DFT results

Th2Ta2O9 (C222_1, #20); HSE06; theoretical minimum direct band gap 4.95 eV
InN (R3m, #160); HSE06; theoretical minimum direct band gap 0.63 eV; theoretical electronic band gap E_g with SOC included 0.62 eV; vs expt.: InN (phase not stated): band gap 0.7 eV (approximate, revised value); InN (wurtzite, P63mc): band gap 0.7 eV (298 K, approximate)
RbPbF3 (Pnma, #62); HSE06; theoretical minimum direct band gap 4.61 eV; density 5.47 g/cm3; formation energy with respect to competing phases 9 meV/atom
BiGeSe2I (P6_3mc, #186); HSE06; theoretical minimum direct band gap 1.65 eV
BSCl (Pnma); HSE06; theoretical minimum direct band gap 3.92 eV
Cd4PoSe3 (I-42m); HSE06; theoretical minimum direct band gap 1.02 eV; theoretical electronic band gap E_g with SOC included 0.61 eV
W3TeS5 (Pnma); HSE06; theoretical minimum direct band gap 2.09 eV; theoretical electronic band gap E_g with SOC included 1.66 eV
SrGeO3 (P-1, #2); HSE06; theoretical minimum direct band gap 5.46 eV; theoretical electronic band gap E_g with SOC included 5.38 eV; density 4.24 g/cm3; formation energy with respect to competing phases 13 meV/atom; vs expt.: SrGeO3 (cubic perovskite, Pm-3m): smallest direct gap 3.5 eV, band gap 2.8 eV; SrGeO3 (triclinic, P-1): density 4.47 g/cm³ (direct density measurement)